Computed values

crystal	symmetry	functional	remark	maximum zone-center phonon frequency (no LO-TO splitting) [cm⁻¹]	experimental value
rhombohedral BiAgP₂Se₆	R3̄	r2SCAN+rVV10	without LO-TO splitting	454	highest zone-centre phonon = 461 cm⁻¹ (300 K, micro-Raman)
trigonal SnGeSiO₆	P312	r²SCAN	without LO-TO splitting	785	-
monoclinic Ba₄O₃F₂	C2/m	r²SCAN	without LO-TO splitting	368	-
orthorhombic TlRbF₄	Pbcm	r²SCAN	has imaginary modes; without LO-TO splitting	497	-
orthorhombic Bi₂MgCa₂	Cmc2₁	r2SCAN+rVV10	without LO-TO splitting	255	-
BaHf2F11	Ibam	r²SCAN	has imaginary modes; without LO-TO splitting	603	-
orthorhombic Tm₂SrO₄	Pnma	r²SCAN	without LO-TO splitting	625	-
AgF	Pm-3m	r²SCAN	without LO-TO splitting	152	AgF (Fm-3m): zone-centre TO phonon = 176 cm⁻¹ (low temperature)
orthorhombic AuAgF₇	Pnma	r²SCAN	has imaginary modes; without LO-TO splitting	655	-
Pt2GaCrO8	Cmmm	r²SCAN	without LO-TO splitting	762	-
MnP-type PdGe	Pnma	r²SCAN	without LO-TO splitting	236	-
tetragonal ZrSrO₃	-	r²SCAN	has imaginary modes; without LO-TO splitting	808	-
triclinic Nb₃FeBi₆O₁₈	P1	r2SCAN+U	without LO-TO splitting	875	-
MgCoSiO4	Pnma	r2SCAN+U	without LO-TO splitting	984	-
tetragonal Zn₂GeTe₄	I4̄2m	r2SCAN+rVV10	without LO-TO splitting	226	-
triclinic RuAu₂F₈	P1̄	r2SCAN+rVV10	has imaginary modes; without LO-TO splitting	656	-